Simulation summary

When tetragonal NaPb (P4/mmm) is calculated with rev-vdW-DF2, the V/N is 29.3 Å3/atom. In the lab, NaPb (I41/acd) shows a volume of 31.04 Å³/atom (diffraction).

We ran r²SCAN on Pd (Fm-3m) and found that its V/N is 14.9 Å3/atom. When it is measured, the volume is 14.75 Å³/atom (diffraction).

We ran GGA-PBEsol on rhombohedral ordered Li2Se0.5S0.5 (R-3m) (2:2 superlattice) and found that its V/N is 16.3 Å3/atom.

We ran PET-OMat-S (machine-learned potential) on trigonal B2NP (P3m1) and found that its V/N is 8.8 Å3/atom.